Computed values

r²SCAN+SOC gives In3SbS2 (space group Immm, #71) (at p = 0.5 GPa) an atomic volume of 24.3 Å³ per atom.

DFT (r2SCAN) predicts that BeCsBr3 (space group Cmc2_1, #36) has an atomic volume of 33.8 Å³ per atom.

DFT (PBEsol) predicts that GaNiO3 (space group P6_3/mmc, #194) (ε_biax = -1% in the (11-20) plane) has an atomic volume of 9.8 Å³ per atom.

Stillinger-Weber (force field) gives CdS (space group P42/mnm) an atomic volume of 27.3 Å³ per atom. Experiment gives CdS (F-43m) a volume of 24.81 Å³/atom (diffraction).

DFT (PBEsol) gives Mo3TaTi2 (space group Cmmm, #65) an atomic volume of 15.7 Å³ per atom.

GAM gives PdNi2O4 (space group Cmmm, #65) (remark: not the ground state) an atomic volume of 11.5 Å³ per atom.

LAK gives Al4PAs3 (space group Amm2, #38) (at p = 2 GPa) an atomic volume of 22.3 Å³ per atom.

DFT (PBEsol) predicts that NaKSe (space group F-43m, #216) has an atomic volume of 31.7 Å³ per atom. Experimentally, NaKSe (Pnma) has a volume of 28.00 Å³/atom (diffraction).

SG4 gives PbSnIn8 (space group C2/m, #12) an atomic volume of 26.0 Å³ per atom.

DFT (PBEsol) predicts that Ga4InP3As2 (space group R3m, #160) has an atomic volume of 22.1 Å³ per atom.

hybrid DFT (HSE06) predicts that NbTa2AsSb2 (space group Amm2, #38) has an atomic volume of 19.6 Å³ per atom.

DFT (r2SCAN) gives Hg6MgSe5Te2 (space group R3m, #160) (ε_biax = -2.4% in the (0001) plane) an atomic volume of 30.0 Å³ per atom.

DFT (r2SCAN) predicts that Sn8SSe3Te4 (space group R-3m, #166) has an atomic volume of 29.1 Å³ per atom.

DFT (PBEsol) gives Sc4SbTe4 (space group C2/m, #12) (-2% strain applied along the [001] axis) an atomic volume of 26.3 Å³ per atom.

hybrid DFT (HSE06) gives Sn2ZrHf3 (space group P-4m2, #115) (ε_biax = -1.5% in the (001) plane) an atomic volume of 22.1 Å³ per atom.

HSE06+D3(BJ) gives Pt2ZrS6 (space group C2/m, #12) an atomic volume of 19.3 Å³ per atom.